At the DFT (PBEsol) level, the (100) surface of TiSi in Cmmm (7.2 Å film) shows a theoretical band gap of 0.00 eV. Experimentally, bulk TiSi (Pnma) has a band gap of 0 eV (metallic, no gap).
At the HSE06@PBE level, Y₃LuO₆ in R3 shows a theoretical band gap of 6.31 eV.
According to PBE0@PBE, the (010) surface plane of ordered Si₀.₅Ge₀.₅ in Ama2 (16.6 Å film, hydrogen-capped) has a theoretical band gap of 2.05 eV. Measurements on Si0.5Ge0.5 (alloy, amorphous) find an optical gap of 1.43 eV (film, hydrogenated a-Si,Ge:H, about 50 at.% Ge, magnetron sputtered, Tauc plot).
At the HSE06@PBE level, the (010) surface plane of ordered Ga₀.₅Al₀.₅N in Cm (7.9 Å film) shows a theoretical band gap of 3.36 eV.
According to DFT-LDA, a (11-20)-oriented film of AlCu (about 8 Å thick) has a theoretical band gap of 0.00 eV.
At the HSE06 hybrid DFT level, the (11-20) surface plane of ordered Mg₀.₇₅Zn₀.₂₅O in R-3m (4.5 Å film) shows a theoretical band gap of 2.08 eV.
At the DFT (PBEsol) level, Hf₂SnGeO₈ in Immm shows a theoretical band gap of 1.78 eV.
According to DFT-LDA, the (100) surface plane of θ-alumina (11.5 Å film) has a theoretical band gap of 4.37 eV. Experiment gives bulk Al2O3 (θ, C2/m) a band gap of 7.4 eV.
At the HSE06 hybrid DFT level, the (001) surface plane of lithium hexafluorotitanate in P4₂/mnm (18.1 Å film) shows a theoretical band gap of 6.70 eV.
At the r2SCAN meta-GGA level, a (110)-oriented film of potassium chloride (about 11 Å thick, with Rb for the outermost K) shows a theoretical band gap of 5.06 eV.
At the DFT (PBEsol) level, the (010) surface plane of Hf₂CoNi₃Si₄ in Cm (3.7 Å film) shows a theoretical band gap of 0.00 eV.
According to r2SCAN meta-GGA, BaSrCuO₃ in Pmmn has a theoretical band gap of 0.00 eV.
According to DFT (PBE), the (10-10) surface plane of 1T-rhodium ditelluride (10.2 Å film) has a theoretical band gap of 0.00 eV. When bulk RhTe2 (Pa-3) is measured, the band gap is 0 eV (a metal, no gap).
At the B3LYP level, TiSnSe4O12 in P-1 shows a theoretical band gap of 4.42 eV.
According to DFT (PBE), the (001) surface plane of ordered NiGe₀.₅Si₀.₅ in P2₁/m (11.5 Å film) has a theoretical band gap of 0.00 eV.
At the DFT (PBEsol) level, the (001) surface plane of Ta₂NbC₃ in I4/mmm (13.5 Å film) shows a theoretical band gap of 0.00 eV.